Task: estimate the PET-MAD-S 1.6+D3(BJ) (machine-learned potential) result for C6H3I3 (P212121) (at 1.5 GPa).
Answer: cell volume per atom 16.5 Å3/atom
Measurements on C6H3I3 (P212121) at ambient pressure find a volume of 18.62 Å³/atom (161 K, diffraction).

Task: estimate the PET-OMat-S (machine-learned potential) result for HfZrNi2Au (Cmmm) (+2% biaxial strain in the (001) plane).
Answer: cell volume per atom 16.6 Å3/atom

Q: What does MACE-MPA-0 (machine-learned potential) give for tetragonal Ag4AlGa5 (P4/mmm, tetragonal)?
A: The cell volume per atom is 17.7 Å3/atom.

Q: What does HSE06 hybrid DFT give for ZnSc2O (R-3m)?
A: The cell volume per atom is 15.4 Å3/atom.

Task: estimate the PET-MAD-S 1.6 (machine-learned potential) result for BaNiO3 (P63mc) (+2.25% biaxial strain in the (0001) plane) (remark: doubtful).
Answer: cell volume per atom 13.8 Å3/atom
Measurements on unstrained BaNiO3 (P63mc) find a volume of 13.20 Å³/atom (diffraction).

Task: estimate the SevenNet-l3i5 (machine-learned potential) result for orthorhombic Al4Cu2NiRh (Imm2, orthorhombic) (remark: doubtful: it relaxed to a cell whose proportions differ from the given one's by over 8%).
Answer: cell volume per atom 13.1 Å3/atom

Task: estimate the GGA-PBEsol result for tetragonal Hf5Zn3 (P4/mmm, tetragonal).
Answer: cell volume per atom 18.6 Å3/atom

Task: estimate the EAM (force field) result for TiAlMo5 (Fmm2) (at 1.5 GPa).
Answer: cell volume per atom 16.1 Å3/atom

Task: estimate the BEEF-vdW result for orthorhombic AsBi6PSc8 (Immm, orthorhombic) (-0.5% biaxial strain in the (100) plane).
Answer: cell volume per atom 25.6 Å3/atom

Task: estimate the HSE06 hybrid DFT result for Sr2NiO3F (P4/nmm).
Answer: cell volume per atom 13.2 Å3/atom

Task: estimate the HSE12s+SOC result for tetragonal AsLuSb (P4/nmm, tetragonal).
Answer: cell volume per atom 24.2 Å3/atom

Q: What does PET-OMAD-S (machine-learned potential) give for monoclinic S6Si5 (C2/m, monoclinic) (+0.8% uniaxial strain along [100])?
A: The cell volume per atom is 16.9 Å3/atom.

Q: What does r2SCAN meta-GGA give for Hf4ZrTiN4O6 (Cm) (at 6 GPa)?
A: The cell volume per atom is 13.1 Å3/atom.

Task: estimate the GGA-PBEsol result for NaBeAs (P63/mmc) (-2% biaxial strain in the (10-10) plane).
Answer: cell volume per atom 17.9 Å3/atom
When unstrained NaBeAs (P63/mmc) is measured, the volume is 18.85 Å³/atom (diffraction).

Q: What does rigid-ion Morse (force field) give for orthorhombic MgO5Zn4 (Immm, orthorhombic) (+1% biaxial strain in the (001) plane)?
A: The cell volume per atom is 9.3 Å3/atom.

Q: What does SevenNet-0 (machine-learned potential) give for Cu7Pb (Fm-3m)?
A: The cell volume per atom is 14.0 Å3/atom.